First-principles data

* CaBiSe2Br [C2/m, monoclinic]: LDA calculated min. direct gap 1.661 eV
* wurtzite ZnTe [P6_3mc, hexagonal], (11-20)-plane biaxial strain: -3%: HSE06 calculated min. direct gap 2.124 eV, directionally averaged hole effective mass (harmonic mean) 0.334 mₑ, elastic strain energy 15.29 meV/atom, average in-plane normal stress (+ tensile, − compressive) -2.733 GPa; vs experiment: ZnTe (P63mc): band gap = 2.3 eV (nanostructure, micro-photoluminescence of single nanowires at room temperature); unstrained ZnTe (phase not stated): hole mass = 0.6 m_e (300 K, zincblende and wurtzite not distinguished)
* Ga3BP4 [I-42m, tetragonal], 6 GPa: HSE06 calculated min. direct gap 1.834 eV
* Al4ZrTi2O12 [R-3, rhombohedral], uniaxial strain ∥ [11-20]: +3%, transverse dimensions constant: r2SCAN calculated min. direct gap 3.546 eV
* Ge3C4 [C2/m, monoclinic]: r2SCAN calculated min. direct gap 1.133 eV
* LiTaO3 [Cmcm, orthorhombic]: GW (G0W0@PBE) calculated min. direct gap 5.742 eV; vs experiment: LiTaO3 (R3c): smallest direct gap = 4.9 eV (298 K)
* TaF3Br [C2/m, monoclinic]: rVV10 calculated min. direct gap 1.731 eV
* SeO2 [P42/mbc], -1.2% uniaxial strain along [100]: rev-vdW-DF2 calculated min. direct gap 3.579 eV
* RbK3I4 [Cmmm]: DSH calculated min. direct gap 6.440 eV
* Ca2LaInCu2Se6 [Pm, monoclinic]: HSE06 calculated min. direct gap 1.170 eV
* HfSnPtSe6 [P3m1]: r2SCAN calculated min. direct gap 1.272 eV
* C6H5NO3 [P2_1/m, monoclinic], 1 GPa: HSE06+D3 calculated min. direct gap 3.978 eV, directionally averaged hole effective mass (harmonic mean) 2.033 mₑ
* C10H10O2S2 [C2/c], +1.5% biaxial strain in the (010) plane, other dimensions held: DD-r2SCANH calculated min. direct gap 6.505 eV
* C6H11NO5 [P1, triclinic], +0.5% [010] uniaxial strain: DD-r2SCANH calculated min. direct gap 9.345 eV
* Pb2ZrSnO6 [Pmm2, orthorhombic], +2% equibiaxial strain in (001), other strain components zero: DD-RSH-CAM calculated min. direct gap 4.531 eV
* Mg5ZnSe3Te3 [P3m1, trigonal]: r2SCAN calculated min. direct gap 2.273 eV
* BaMgO2 [P4/mmm, tetragonal]: PBEsol (remark: doubtful: the gap is so narrow that the bands may be crossed or inverted) calculated min. direct gap 0.680 eV
* BaSn7P10 [P1]: SCAN calculated min. direct gap 1.248 eV
* PdS2F6 [P-1, triclinic]: rev-vdW-DF2 calculated min. direct gap 1.889 eV
* GeH3Cl [Cmc2_1, orthorhombic]: HSE06+D3 calculated min. direct gap 6.280 eV
* Y2C3N6 [R-3c, rhombohedral]: DD-r2SCANH calculated min. direct gap 6.543 eV
* C28H14Br2N4 [P-1]: HSE06+D3(BJ) calculated min. direct gap 0.320 eV
* scheelite-type ScVO4: MS2 calculated min. direct gap 2.831 eV; vs experiment: ScVO4 (I41/amd): optical gap = 3.49 eV (77 K, lowest band of the luminescence excitation spectrum)
* Ge2As2Te5 [P-3m1, trigonal]: B3LYP calculated min. direct gap 1.115 eV